{"compound": "weberite-type Na2NiCrF7", "method": "DD-RSH-CAM", "remark": "not the ground state", "calculated widest gap near the Fermi level [eV]": 10.80, "calculated gap between filled and empty levels [eV]": 10.80, "largest spin moment on one atom [μB]": 2.648}
{"compound": "Ni5InSe", "space_group": "P4/mmm", "system": "S substituting for Se, 1 in 4", "method": "r2SCAN meta-GGA", "lattice constant a [Å]": 3.721, "lattice constant c [Å]": 6.467, "mean distance from the doped site to its 8 nearest neighbours [Å]": 2.247, "change in volume per atom [%]": -1.495}
{"compound": "tetragonal Co3Si", "space_group": "I4/mmm", "method": "PBEsol+SOC", "density of states within about 0.2 eV of the Fermi level [states/eV per atom]": 1.207, "largest spin moment on one atom [μB]": 1.211, "largest orbital moment on one atom, in size [μB]": 0.063}
{"compound": "orthorhombic Y2Te3", "space_group": "Fddd", "system": "(001) surface, 19.3-Å-thick slab", "method": "r2SCAN meta-GGA", "ionization potential [eV]": 5.14}
{"compound": "NiC2N2S2", "space_group": "C2/m", "method": "rVV10", "largest spin moment on one atom [μB]": 1.342, "measured": "ordered moment = 1.75 μB (for Ni, at 1.5 K, by neutron diffraction, on a powder)"}
{"compound": "nevskite (BiSe)", "system": "tantalum substituting for bismuth (site 1 of 3), site fraction 1/18", "method": "r2SCAN+D3(BJ)", "substitution energy [eV]": 0.52}
{"compound": "InAl3P4", "space_group": "Cm", "system": "(010) surface, 3.9 Å film", "method": "DFT-LDA", "ionization potential [eV]": 6.03}
{"compound": "tetragonal Mg2RuPt9", "space_group": "P4/mmm", "system": "neutral interstitial boron, relative to the pure elements, supercell of 24 atoms", "method": "r2SCAN meta-GGA", "remark": "doubtful", "formation energy [eV]": 0.11}
{"compound": "hexagonal LaMn2Rh3", "space_group": "P6/mmm", "method": "r2SCAN meta-GGA", "density of states within about 0.4 eV of the Fermi level [states/eV per atom]": 0.676, "spin polarisation near the Fermi level [%]": 10.74, "largest spin moment on one atom [μB]": 3.753}
{"compound": "triclinic Sr2CrN3", "space_group": "P-1", "system": "(001) surface, 12.1-Å-thick slab", "method": "TASK", "ionization potential [eV]": 2.73}
{"compound": "cubic TiCo2Ga", "space_group": "Fm-3m", "system": "zirconium substituting for titanium, site fraction 1/8", "method": "GGA-PBEsol", "substitution energy [eV]": 0.52}
{"compound": "orthorhombic BaAg5Zn2", "space_group": "Immm", "system": "(100) surface, 10.4-Å-thick slab", "method": "GGA-PBEsol", "work function [eV]": 3.50}